DFT results

## Zr$_{2}$RuHg [P4/mmm], at the lattice parameters of Zr$_{2}$RuZn
DFT (r2SCAN) results
remark: without LO-TO splitting
highest zone-center phonon frequency: 240 cm⁻¹

## BeCd$_{3}$Te$_{3}$Se [R3m]
r2SCAN+D3(BJ) results
formation energy: -0.5 eV per atom

## Ge$_{13}$C [I$\bar{4}$m2], under biaxial strain of +1% in the (001) plane
DFT-PBEsol results
density of states within about 0.4 eV of the Fermi level: 0.113 states/eV per atom
energy relative to the unstrained cell: 1.756 meV/atom
mean in-plane stress, positive in tension: 1.246 GPa

## ordered Ba$_{0.5}$Ca$_{0.5}$InN [Imma]
DFT (r2SCAN) results
formation energy: -0.5 eV per atom

## Ga3AlNAs3 [Pmm2]
r2SCAN+SOC results
formation energy: -0.3 eV per atom

## Li3YP2 [P-3m1]
DFT-PBEsol results
bulk modulus: 66 GPa

## LiCaTeI [R3m]
hybrid DFT (HSE06) results
calculated band gap: 3.8 eV

## Sr$_{8}$N$_{4}$Se [F$\bar{4}$3m]
hybrid DFT (HSE06) results
calculated band gap: 1.0 eV

## LaIr$_{2}$Al$_{3}$ [P6/mmm]
HSEsol results
density of states within about 0.2 eV of the Fermi level: 0.290 states/eV per atom

## ordered Al$_{1.5}$Ga$_{0.5}$PN [I4/mmm]
RPA@r2SCAN results
formation energy: -0.2 eV per atom

## RbK3Zn2As2H2 [Pm], -3.6% uniaxial strain along [001], other dimensions held
DFT (LDA) results
energy relative to the unstrained cell: 2.854 meV/atom
uniaxial stress, positive in tension: -1.059 GPa

## Zr$_{3}$RhGa$_{5}$ [P$\bar{6}$2m]
rev-vdW-DF2 results
formation energy: -0.7 eV per atom

## Ni$_{4}$ZnSb [C2/m]
RPA@r2SCAN results
formation energy: -0.1 eV per atom

## reidite (zirconium(IV) silicate), under biaxial strain of +2.4% in the (001) plane
DFT-PBEsol results
lowest optical phonon at the zone centre (negative if imaginary): 192.6 cm⁻¹

## Ti$_{2}$GeO [R$\bar{3}$m]
DFT (r2SCAN) results
resistivity times mean free path, ρλ (along c): 21.12 10⁻¹⁶ Ω m²

## GaAl$_{2}$BAs$_{4}$ [P3m1]
PET-OMAD-S (machine-learned potential) results
remark: without LO-TO splitting
highest zone-center phonon frequency: 603 cm⁻¹

## BeMg3SeTeS2 [Cm], +1.6% uniaxial strain along [010]
hybrid DFT (HSE06) results
calculated smallest direct gap: 3.497 eV

## SrInGaSnO$_{6}$ [R3]
DFT-PBEsol results
bulk modulus: 144 GPa

## rock-salt magnesium monoxide
PBEsol+U results
volume: 9 Å³ per atom
measured: volume 9.44 Å³/atom (diffraction)

## LiCuH [P4/mmm], at the lattice parameters of LiPdH
BEEF-vdW results
density of states within about 0.2 eV of the Fermi level: 0.248 states/eV per atom
mean Fermi velocity: 8.092 10⁵ m/s
Drude plasma energy (mean over directions): 6.605 eV
Drude plasma energy (in the basal plane): 6.955 eV
Drude plasma energy (along c): 5.842 eV
resistivity times mean free path, ρλ (mean over directions): 9.664 10⁻¹⁶ Ω m²

## TlScF$_{6}$ [R$\bar{3}$]
r2SCAN+rVV10 results
formation energy: -3.1 eV per atom

## NiCuAl$_{2}$ [Cm]
DFT-PBEsol results
resistivity at 300 K: 7 μΩ cm

## YAl$_{3}$C$_{3}$ [P6$_{3}$/mmc]
SCAN results
remark: doubtful: it includes the strain energy of another functional's geometry
formation energy: -0.5 eV per atom

## magnesium hexafluorogermanate [Fm$\bar{3}$m], at the lattice parameters of MgTiF$_{6}$
RS-DDH+SOC results
calculated smallest direct gap: 11.76 eV

## ordered Hg$_{0.5}$Cd$_{0.5}$Se$_{0.75}$Te$_{0.25}$ [Pm]
DFT (LDA) results
remark: without LO-TO splitting
highest zone-center phonon frequency: 197 cm⁻¹

## ordered Cd$_{0.5}$Zn$_{0.5}$S$_{0.5}$Se$_{0.5}$ [P3m1], under biaxial strain of -0.8% in the (0001) plane
SCAN0 results
calculated band gap: 3.1 eV
measured: Cd0.5Zn0.5S0.5Se0.5 (wurtzite, P63mc): band gap 2.45 eV (film, 300 K, optical transmission)

## V2S3 [R-3c], at 6 GPa
hybrid DFT (HSE06) results
density of states within about 0.2 eV of the Fermi level: 0.182 states/eV per atom

## ordered Mg$_{0.25}$Cd$_{0.75}$S [R3m]
MS1 results
volume: 25 Å³ per atom

## NaAlSnTe$_{3}$Se [P1]
DFT-PBEsol results
static dielectric constant: 11

## CaAg2 [Imma], -3% biaxial strain in the (010) plane
DFT (r2SCAN) results
volume: 22 Å³ per atom
measured: unstrained CaAg2 (Imma): volume 23.05 Å³/atom (diffraction)

## NbMo$_{2}$C [Cmcm], at the lattice parameters of NbV$_{2}$C
DFT (r2SCAN) results
density of states within about 0.2 eV of the Fermi level: 0.507 states/eV per atom

## 4H-germanium, -0.8% [11$\bar{2}$0] uniaxial strain
DFT-PBEsol results
remark: without LO-TO splitting
highest zone-center phonon frequency: 289 cm⁻¹
measured: unstrained Ge (diamond, Fd-3m): highest zone-centre phonon 300.7 cm⁻¹ (single crystal, 298 K, Raman scattering)